First-principles data

Calculations on B1 lanthanum mononitride with PET-OMat-S (machine-learned potential) yield a volume per atom of 19 Å^3/atom. In the lab, LaN (Fm-3m) shows a volume of 18.50 Å³/atom (diffraction).

Calculations on Zn2TiSnO6 (R3) with hybrid DFT (HSE06) (remark: doubtful: it includes the strain energy of another functional's geometry) yield an excess enthalpy over a mechanical mixture of R3c ZnTiO$_{3}$ and R3c ZnSnO$_{3}$ of 12.92 meV/atom.

Calculations on the Ag$_{Bi}^{0}$ defect in K$_{2}$AgBi (Cmcm) (32-atom cell, from the pure elements) with PET-OMat-S (machine-learned potential) yield a defect formation enthalpy ΔH$_{f}$ of 1.9 eV.

Calculations on Sn substituting for Ta in TiTaSi4 (C2) (1 in 5) with DFT-PBE yield a mean density of states in a window of roughly ±0.4 eV centred on E$_{F}$ of 0.390 states/eV per atom.

With DFT-PBEsol, we obtain for the C$_{i}^{0}$ defect in Si$_{5}$C$_{3}$ (P$\bar{4}$3m) (32-atom cell) a M$_{tot}$ per cell of 1.995 Bohr magnetons and a largest on-site spin moment of 0.321 Bohr magnetons.

Calculations on the V$_{Se}^{0}$ defect in MoNbS$_{2}$Se$_{2}$ (P$\bar{6}$m2) (24-atom cell, from the pure elements) with PBE+D3(BJ) yield a defect formation enthalpy ΔH$_{f}$ of 2.4 eV.

Calculations on NiCu$_{4}$ (C2/m) with MACE-MPA-0 (machine-learned potential) yield a volume per atom of 12 Å^3/atom.

With r2SCAN+rVV10, we obtain for the (001) surface of Si (elemental silicon) (8.2 Å film, hydrogen-capped) an electron affinity of 3.6 eV.

Calculations on CoFe(010) (Cmmm) (8.0 Å film) with MEAM (force field) yield a surface energy σ of 2.2 J m⁻².

With DFT-PBEsol, we obtain for a 2D sheet of WS$_{2}$ (tungsten(IV) sulfide) (P6$_{3}$/mmc) (2 layers) an electron affinity of 4.0 eV. Experimentally, WS2 (R3m) has an electron affinity of 3.62 eV (film, 1 layer, inverse photoemission with UPS).

With DFT-PBE, we obtain for the Nb$_{Zr}$ defect (site 2 of 2) in Zr$_{3}$SiO$_{8}$ (Cmmm) (1 in 6) a M$_{tot}$ per cell of 1 Bohr magnetons and a largest on-site spin moment of 0.546 Bohr magnetons.

With DFT (LDA), we obtain for a neutral O vacancy (next to 3 Mg and 1 Pt) in Mg2PtO4 (Imma) (28-atom cell) a mean outward relaxation of the nearest neighbours around the defect of 0.007 Å and a maximum host-atom displacement of 0.185 Å.

With HSE06@PBE, we obtain for a 2D sheet of alpha-germanium(II) selenide (1 layer) an electron affinity of 3.2 eV. Experiment gives GeSe (Pnma) an electron affinity of 4.27 eV (ionisation energy less the band gap).

Calculations on Zn3CdP8 (C222) with PET-OMAD-S (machine-learned potential) yield a bulk modulus B$_{0}$ of 58 GPa.

Calculations on AlB$_{2}$P$_{2}$As (P3m1) with DFT-PBEsol yield a volume per atom of 14 Å^3/atom.

Calculations on the C$_{N}$ defect in ZrMoN$_{2}$ (P$\bar{6}$m2) (1 in 18) with DFT-PBE yield a mean density of states in a window of roughly ±0.4 eV centred on E$_{F}$ of 0.535 states/eV per atom.

Calculations on LiMgAs (P4/nmm) with DFT-PBEsol yield a volume per atom of 17 Å^3/atom.

Calculations on the (11-20) surface of In2NAs (R3m) (3.9 Å film) with DFT (r2SCAN) yield an E$_{vac}$ − E$_{VBM}$ of 5.4 eV.

With PBE+D3(BJ), we obtain for the (010) surface of MgZn3O4 (Amm2) (11.7 Å film) (remark: doubtful: it includes the strain energy of another functional's geometry) a surface energy σ of 3.2 J m⁻².

Calculations on a neutral Ru-on-Mo antisite in MoRu (P-6m2) (under +1.6% of biaxial strain in the (0001) plane, 36-atom cell) with DFT-PBE yield a mean density of states in a window of roughly ±0.4 eV centred on E$_{F}$ of 0.982 states/eV per atom.

With DFT (r2SCAN), we obtain for delta-TiH2 (Fm-3m) an E$_{f}$ of -0.5 eV/atom. In experiments on it, the formation enthalpy is -144 kJ/mol (cubic, 298 K).

With PET-OMat-S (machine-learned potential), we obtain for Pt$_{2}$LiAg$_{3}$H$_{4}$ (C2) a volume per atom of 12 Å^3/atom.

Calculations on MgCd$_{2}$S$_{3}$(010) (Imm2) (18.4 Å film) with DFT (r2SCAN) yield a surface energy σ of 0.5 J m⁻².

With PW91, we obtain for the (010) surface of TaNbAsP (Imm2) (6.9 Å film) (remark: doubtful: it includes the strain energy of another functional's geometry) a surface energy σ of 2.4 J m⁻².

With DFT-PBEsol, we obtain for the Al$_{i}^{0}$ defect in Cu$_{2}$InAlSe$_{4}$ (I$\bar{4}$) (32-atom cell) a maximum host-atom displacement of 1.485 Å.

With DFT (LDA), we obtain for the (11$\bar{2}$0) surface of Cs$_{2}$O (dicesium oxide) (R$\bar{3}$m) (8.5 Å film) a surface energy σ of 0.4 J m⁻².

With TPSS, we obtain for BaSrBiNbO$_{6}$ (I$\bar{4}$) (remark: doubtful: it includes the strain energy of another functional's geometry) an E$_{f}$ of -2.5 eV/atom.

With DFT-PBE, we obtain for Mo (molybdenum) a mean density of states in a window of roughly ±0.4 eV centred on E$_{F}$ of 0.660 states/eV per atom.

Calculations on a sheet of TiSe2 with DFT-PBE yield a work function of 5.4 eV.

Calculations on the V$_{N}^{0}$ defect (next to 3 Ti and 3 Zr) in ZrTi$_{2}$N$_{3}$ (P$\bar{3}$m1) (24-atom cell) with DFT-PBEsol yield a mean density of states in a window of roughly ±0.4 eV centred on E$_{F}$ of 0.409 states/eV per atom.

Calculations on the O$_{N}$ defect (site 2 of 4) in HfZr$_{5}$N$_{6}$ (P2/m) (1 in 12) with DFT-PBEsol yield a unit cell dimension a of 5.570 Å, a cell length b of 3.213 Å, a c-axis lattice parameter of 7.869 Å, an average distance from the impurity site to the 6 nearest atoms of 2.328 Å and a per-atom volume change ΔV/V$_{0}$ of 0.065 %.

With DFT-PBEsol, we obtain for the V$_{Si}^{0}$ defect (site 4 of 6) in Ti$_{2}$TaNbSi$_{8}$ (Cm) (24-atom cell, from the pure elements) a defect formation enthalpy ΔH$_{f}$ of 0.6 eV.